the CsAsH (010) surface (space group C2/m) (film thickness 14.1 Å) was studied in HSEsol, where its calculated minimum vertical band gap equals 0.804 eV.

The (001) surface plane of TiSnS$_4$ (titanium tin sulfide) (space group P2$_1$/c) (film thickness 6.1 Å) was studied in LDA (remark: doubtful: the cells may differ in a second way, such as a distortion that only some of them made, so their differences needn't come from the stated change), where its calculated minimum vertical band gap equals 0.826 eV.

A two-dimensional crystal of KSnFI$_2$ (space group P2$_1$/m) (1L nanosheet) was studied in HSE06+D3, where its calculated minimum vertical band gap equals 3.553 eV.

The (10$\bar{1}$1) surface plane of SrMg$_2$As$_2$ (strontium magnesium arsenide) (space group P$\bar{3}$m1) (film thickness 13.5 Å) was studied in rSCAN, where its calculated minimum vertical band gap equals 1.953 eV.

Within MGGAC, tungsten dichloride dioxide (space group Cc) is found to have a calculated minimum vertical band gap of 2.670 eV. As measured, it has a band gap of 2.8 eV (UV-vis diffuse reflectance).

The (100) surface plane of Cs$_2$PdHgCl$_6$ (cesium palladium mercury chloride) (space group I4/mmm) (film thickness 14.8 Å) was studied in HSE06, where its calculated minimum vertical band gap equals 2.788 eV.

Within HSE06, the (100) surface of MgZnO2 (space group Pna21) (8.5 Å film) is found to have a calculated minimum vertical band gap of 3.654 eV. When MgZnO2 (alloy, P63mc) is measured, the band gap is 4.5 eV (film).

A two-dimensional crystal of PtTeSe$_4$ (space group P$\bar{1}$) (2-layer) was studied in optB88-vdW, where its calculated minimum vertical band gap equals 0.560 eV.

Within r²SCAN, the (11$\bar{2}$0) surface plane of NaLi$_2$LaP$_2$ (sodium lithium lanthanum phosphide) (space group P$\bar{3}$m1) (film thickness 8.6 Å) is found to have a calculated minimum vertical band gap of 1.489 eV.

Within HSE06, FrScSe2 (space group P63/mmc) is found to have a calculated minimum vertical band gap of 2.612 eV.

The (010) surface plane of LaCoC$_2$ (lanthanum cobalt carbide) (space group Cc) (film thickness 5.4 Å) was studied in GGA-PBEsol, where its calculated minimum vertical band gap equals 0.256 eV.

the SiSn (001) surface (space group Fmmm) (H-capped slab of thickness 5.5 Å) was studied in HSE06, where its calculated minimum vertical band gap equals 1.422 eV.